Calculated properties

According to PBEsol, the magnesium zirconium sulfide Mg7Zr2S11 [C2/m] has a ΔE_f of -1.5 eV per atom.
At the r2SCAN+rVV10 level, the rubidium telluride Rb2Te [R-3] shows a magnetic moment per atom of 0.0 μB/atom.
At the r²SCAN level, Mn4CuGe3O [P6322] shows a ΔE_f of -0.4 eV per atom.
According to BEEF-vdW, intermetallic Tc2Al5 [C2/m] has a theoretical density of 5.40 g/cm³ and a DOS at the Fermi level of 0.22 per eV per atom.
At the r2SCAN+U+rVV10 level, the potassium nickel cobalt chloride K2NiCoCl6 [P-3m1] shows a ΔE_f of -1.5 eV per atom.
At the r²SCAN level, the barium thorium hafnium oxide Ba2ThHfO6 [R-3] shows a magnetic moment per atom of 0.0 μB/atom.
According to HSE06, I-Cu2WS4 has a computed minimum vertical gap between the valence and conduction bands of 2.69 eV.
At the HSE06 level, the calcium lead fluoride CaPb2F6 [P-3m1] shows a magnetic moment per atom of 0.0 μB/atom.
According to r²SCAN, the potassium silver calcium fluoride KAgCaF6 [R-3] has a theoretical density of 3.23 g/cm³, an energy above the convex hull of competing phases of 114 meV/atom and a cohesive energy (E_coh) of 3.82 eV per atom.
At the r²SCAN level, intermetallic LiCo5 [P-62m] shows a ΔE_f of 0.1 eV per atom.
According to HSE06, CsBi2BS5 [P21/m] has a computed VBM–CBM gap of 2.1 eV.
At the r2SCAN+U level, Ti2SiO6 [Fdd2] shows a computed minimum vertical gap between the valence and conduction bands of 3.61 eV.
At the r²SCAN level, Tb2O3 [C2/m] shows a theoretical density of 8.70 g/cm³ and an energy above the convex hull of competing phases of 25 meV/atom. In the lab, Tb2O3 (C2/m) shows a density of 8.561 g/cm³ (monoclinic).
At the HSE06 level, the gold gallium iodide AuGaI4 [I-4] shows a computed minimum vertical gap between the valence and conduction bands of 2.97 eV, a theoretical density of 5.07 g/cm³ and an energy above the convex hull of competing phases of 10 meV/atom.
At the PBE level, costibite CoSbS [Pmn21] shows a rigidity modulus of 76 GPa and a Young's modulus (Y) of 186 GPa.
According to r2SCAN+U, the lithium magnesium nickel oxide Li3MgNi2O6 [C2/m] has a largest atom-resolved magnetic moment of 0.72 μB, a magnetization of 0.12 T, an absolute value of the spin polarization at E_F of 100 % and an energy change from FM to the most stable non-FM ordering of 9 meV per magnetic atom.
According to PBE, intermetallic LaAu3Al2 [P6/mmm] has a magnetic moment per atom of 0.0 μB/atom.
At the PBE level, TiCrCo2 [Fm-3m] shows a computed VBM–CBM gap of 0.0 eV.
At the r2SCAN0 level, cubic perovskite CsMgCl3 shows a computed VBM–CBM gap of 6.8 eV. In the lab, CsMgCl3 (P63/mmc) shows a band gap of 8.5 eV.
According to r²SCAN, MgCr2S4 [Fd-3m] has a theoretical density of 3.23 g/cm³, an energy above the convex hull of competing phases of -23 meV/atom and a cohesive energy (E_coh) of 4.18 eV per atom.
According to r²SCAN, AlTaO4 [C2/m] has a theoretical density of 6.41 g/cm³, an energy above the convex hull of competing phases of 7 meV/atom and a cohesive energy (E_coh) of 7.02 eV per atom. Measurements on AlTaO4 (alumotantite, Pbcn) find a density of 7.47 g/cm³.
According to r²SCAN, the gallium aluminum oxide GaAl3O6 [R-3] has a theoretical density of 4.66 g/cm³, an energy above the convex hull of competing phases of 13 meV/atom and a cohesive energy (E_coh) of 6.06 eV per atom.
According to PBE, beta-IrSn4 has a magnetic moment per atom of 0.0 μB/atom.
According to r2SCAN+rVV10, the potassium tantalum rhenium selenide K2Ta3Re3Se6 [P-6] has a ΔE_f of -0.7 eV per atom.
According to r2SCAN+U, the lithium molybdenum fluoride LiMoF6 [P-1] has a cell volume per atom of 13 Å³/atom.
At the r2SCAN+U level, the vanadium molybdenum oxide VMoO5 [P4/n] shows a ΔE_f of -2.1 eV per atom.
According to r2SCAN+rVV10, Na2W4O13 [I-4m2] has a cell volume per atom of 14 Å³/atom.
At the PBE level, YSb2O4Cl [P21/c] shows a theoretical density of 5.27 g/cm³, an energy above the convex hull of competing phases of -10 meV/atom and a cohesive energy (E_coh) of 4.95 eV per atom.
According to r²SCAN, the strontium scandium osmium oxide Sr2ScOsO6 [Fm-3m] has a ΔE_f of -2.8 eV per atom.
At the r²SCAN level, intermetallic ScCrTcRu [F-43m] shows a rigidity modulus of 84 GPa and a Young's modulus (Y) of 218 GPa.
According to r2SCAN+rVV10, NaFe4S4 [P1] has a theoretical density of 3.53 g/cm³, an energy above the convex hull of competing phases of 29 meV/atom and a cohesive energy (E_coh) of 4.31 eV per atom.
According to r²SCAN, intermetallic Ta2Re [P-3m1] has a theoretical density of 18.20 g/cm³, a cohesive energy (E_coh) of 8.11 eV per atom and a DOS at the Fermi level of 0.49 per eV per atom.